First-principles data

[MEAM (force field)] rocksalt aluminum nitride, +2.4% (001) biaxial strain: volume per atom = 8.8 Å³/atom; vs observed: unstrained AlN (P63mc): volume = 10.43 Å³/atom (diffraction)
[r2SCAN+D3(BJ)] ordered Zr1.5Ti1.5Te2 (Amm2, no. 38): volume per atom = 23.6 Å³/atom
[r2SCAN+rVV10] lanthanum oxide (R-3, no. 148): volume per atom = 18.6 Å³/atom; vs observed: La2O3 (Ia-3): volume = 18.62 Å³/atom (diffraction)
[PBEsol] SnCdPb2S4 (R3m, no. 160): volume per atom = 23.6 Å³/atom